When SiB4O8 (C2) is calculated with r²SCAN, the volume is 8.1 Å³/atom. We ran r²SCAN on K3CsO (P-3m1) and found that its volume is 48.2 Å³/atom. When NbSc2B5 (Pmma) is calculated with r²SCAN, the volume is 10.3 Å³/atom. When CuLuTe2 (R3m) is calculated with r²SCAN, the volume is 28.0 Å³/atom. When Re8CuAl5 (P4mm) is calculated with r²SCAN, the volume is 14.0 Å³/atom. When BeGeP2 (P-4m2) is calculated with r²SCAN, the volume is 17.5 Å³/atom. When TiO2 (P-3m1) is calculated with B3LYP, the volume is 21.1 Å³/atom. When TiO2 (P42/mnm) is measured, the volume is 10.38 Å³/atom (diffraction). We ran r2SCAN+rVV10 on Ga3Ir2Ru2Hf (P-4m2) and found that its volume is 14.3 Å³/atom. We ran r²SCAN on Mo2W6V3 (C2/m) and found that its volume is 15.1 Å³/atom. When La3ThP4 (Pm-3m) is calculated with r²SCAN, the volume is 27.1 Å³/atom. We ran r2SCAN+U on KCuO (Cmcm) and found that its volume is 21.2 Å³/atom. In experiments on KCuO (I-4m2), the volume is 19.82 Å³/atom (diffraction). When PoSe3 (P-3m1) is calculated with optB86b-vdW, the volume is 27.4 Å³/atom. When Na4Zn3V3O12Cl (P63) is calculated with r²SCAN, the volume is 19.2 Å³/atom. We ran r2SCAN+rVV10 on BiPbIn (P63mc) and found that its volume is 30.0 Å³/atom. We ran r2SCAN+U on RuTi2O6 (P42/mnm) and found that its volume is 10.6 Å³/atom. When CaMg3BiSb2Te (R-3m) is calculated with optB86b-vdW, the volume is 30.3 Å³/atom. We ran r2SCAN+rVV10 on CdCs2GeTe4 (C2/c) and found that its volume is 41.4 Å³/atom. When Cu2HgSiSe4 (I-42m) is calculated with r²SCAN, the volume is 22.5 Å³/atom. When Hg3Zr (Pm-3m) is calculated with r²SCAN, the volume is 21.4 Å³/atom. In the lab, Hg3Zr (Pm-3m) shows a volume of 20.79 Å³/atom (diffraction). We ran r2SCAN+rVV10 on NaNO2 (Imm2) and found that its volume is 12.6 Å³/atom. In experiments on it, the volume is 13.83 Å³/atom (diffraction). We ran r2SCAN+rVV10 on ordered Sr0.5Ca0.5SnN2 (R-3m) and found that its volume is 13.6 Å³/atom. We ran r2SCAN+rVV10 on WOF4 (I4) and found that its volume is 13.2 Å³/atom. When WOF4 (C2/m) is measured, the volume is 14.86 Å³/atom (diffraction). We ran r²SCAN on Nb4Ti5Al2Li4O25 (P1) and found that its volume is 11.6 Å³/atom. We ran HSE on Sn3CsAs3 (Pnma) and found that its volume is 33.2 Å³/atom. We ran r²SCAN on TiLi2O2 (P63/mmc) and found that its volume is 8.4 Å³/atom. When Co2Fe4Ta5Sr2Sb5S2 (I-4m2) is calculated with r²SCAN, the volume is 18.4 Å³/atom. We ran r²SCAN on ZnV3C2 (P63/mmc) and found that its volume is 10.9 Å³/atom. When Pb3O2Br2 (Pnma) is calculated with r2SCAN+rVV10, the volume is 25.1 Å³/atom. In experiments on it, the volume is 25.20 Å³/atom (diffraction). We ran HSE on Pt2GeP2S (P21) and found that its volume is 16.1 Å³/atom. We ran r2SCAN+rVV10 on ordered CdAs0.5P0.5 (P212121) and found that its volume is 22.4 Å³/atom. When ordered Sr4BeGe0.5Si2.5B2O14 (P2) is calculated with r²SCAN, the volume is 12.3 Å³/atom. We ran r²SCAN on SnAl2ZnP4 (I-42m) and found that its volume is 21.5 Å³/atom.